1. (100) BaFeSi3 surface (I4mm), thickness t = 12.7 Å: PBEsol (remark: doubtful) E_surf 0.9 J m⁻²
2. VMo2 (I4/mmm), neutral C_i defect, 27-atom host supercell: LDA near-Fermi-level density of states (DOS, window half-width ≈ 0.4 eV) 0.572 states/eV per atom
3. Cs2AgAs (Cmcm): PET-MAD-S 1.6 (machine-learned potential) bulk modulus B_0 18 GPa
4. PbGeGa2F10 (C2): HSE06 directional harmonic mean hole mass ⟨1/m_h*⟩⁻¹ 4.827 mₑ
5. Ta2RuN3 (P-62m): PBEsol lowest zone-center optical phonon frequency (negative if imaginary) 68.66 cm-1
6. (100) Cd4AsSe2I surface (I-42m), thickness t = 15.6 Å: LDA (remark: doubtful: it includes the strain energy of another functional's geometry) E_surf 0.5 J m⁻²
7. Ti6Bi2N, (0001) thin film, slab thickness of about 14 Å, indexed in the ordered cell, Bi atoms nearest the surface replaced with Sc: r²SCAN (remark: doubtful: the cell isn't fully relaxed) near-Fermi-level density of states (DOS, window half-width ≈ 0.2 eV) 1.056 states/eV per atom, spin polarization near the Fermi level 12.01 %, largest atomic spin magnetic moment 0.693 μ_B
8. Pb3ZrTiSnO9 (Cm): LAK (remark: doubtful) electron effective mass 0.91 mₑ
9. cubic pyrochlore Ca2Nb2O7, K_Nb defect, sublattice concentration 1/8: HSE06 theoretical width of the largest electronic gap close to E_F 2.400 eV, theoretical occupied-unoccupied gap 0.481 eV, total spin magnetic moment of the cell 4 μ_B, largest atomic spin magnetic moment 0.781 μ_B [expt.: undoped Ca2Nb2O7 (phase not stated): band gap 4.3 eV (powder)]
10. CrAl4, (101) film, about 12 Å thick ({215} on the underlying tetragonal axes), with In for the outermost Al: rMS-RPBEl (remark: doubtful) WF 4.1 eV
11. CaPd6In6 (C2/m), neutral V_Pd defect (site 2 of 2), 26-atom host supercell: r²SCAN mean outward relaxation of the nearest neighbours around the defect -0.049 Å, largest atomic shift in the host crystal 0.102 Å
12. In2AlPAs2 (P-3m1), neutral V_As defect, 24-atom host supercell: HSE06 near-Fermi-level density of states (DOS, window half-width ≈ 0.4 eV) 0.244 states/eV per atom
13. Mn2VS4 (C2/m), (001) surface, 5.2 Å film: PBEsol E_surf 1.1 J m⁻²
14. ThNI (P4/nmm), sheet, 2 layers: HSE06+D3(BJ) theoretical min. direct gap 3.825 eV
15. Nb2O5 (P-1), Al substituting for Nb, 1 in 8: r2SCAN+D3(BJ) (remark: doubtful: it includes the strain energy of another functional's geometry) energy of substitution 4.1 eV
16. Ca2Rh3Zn (R-3m), neutral Zn_Rh defect, 24-atom cell, μ_i = μ_i(pure element): PBEsol formation enthalpy -0.3 eV
17. (11-20) BiSF surface (P63mc), thickness t = 4.0 Å: HSE06 E_vac − E_VBM 6.3 eV
18. epsilon-Cu3Sn (Pmmn), (001) surface, 4.8 Å film: r²SCAN E_surf 0.8 J m⁻²
19. hexagonal Nb5Si3, Co_Si defect, sublattice concentration 1/12: PBEsol energy of substitution 1.6 eV
20. Ca6PdSb2 (P-62m), Bi_Sb defect, sublattice concentration 1/6: LDA near-Fermi-level density of states (DOS, window half-width ≈ 0.4 eV) 0.593 states/eV per atom
21. LaPbO2Cl (P21/m): SevenNet-0+D3(BJ) (machine-learned potential) lowest zone-center optical phonon frequency (negative if imaginary) 59.01 cm-1
22. Sr3ScCrO6 (R-3c), N_O defect, sublattice concentration 1/24: PBEsol (remark: not the ground state) energy of substitution 4.0 eV
23. ordered MoSe1.5Te0.5 (R3m), neutral V_Te defect, 24-atom host supercell: M06-2X theoretical width of the largest electronic gap close to E_F 3.098 eV, theoretical occupied-unoccupied gap 3.098 eV [expt.: MoSe1.5Te0.5 (alloy, P63/mmc): optical gap 1.42 eV (1 layer, photoluminescence peak)]
24. ordered Mg0.5Zn0.5O (P2/m), Se_O defect (next to 4 Mg and 2 Zn), sublattice concentration 1/16: r²SCAN (remark: doubtful) energy of substitution 6.3 eV